{"formula": "Ca2NiB2N2", "sg": "P-4m2, No. 115", "xc": "GGA-PBE", "cell volume per atom [Å³ per atom]": 13.2}
{"formula": "BaPdHg", "sg": "P-6m2, No. 187", "xc": "r²SCAN", "cell volume per atom [Å³ per atom]": 29.1}
{"formula": "CaHf2SeS3", "sg": "Pm", "xc": "r²SCAN", "cell volume per atom [Å³ per atom]": 22.0}
{"formula": "dipotassium tritelluride", "sg": "C2/c, No. 15", "xc": "r²SCAN", "cell volume per atom [Å³ per atom]": 38.3, "measured": "K2Te3 (Pnma): volume 37.70 Å³/atom (diffraction)"}
{"formula": "BaSr2Br5Cl", "sg": "Pm, No. 6", "xc": "HSE", "cell volume per atom [Å³ per atom]": 30.8}
{"formula": "CsHS", "sg": "I4/m", "xc": "r²SCAN+rVV10", "cell volume per atom [Å³ per atom]": 25.2}
{"formula": "RbIF2", "sg": "C2/m", "xc": "LDA", "cell volume per atom [Å³ per atom]": 23.4}
{"formula": "ZrTiNb6", "sg": "R-3m", "xc": "r²SCAN", "cell volume per atom [Å³ per atom]": 18.4}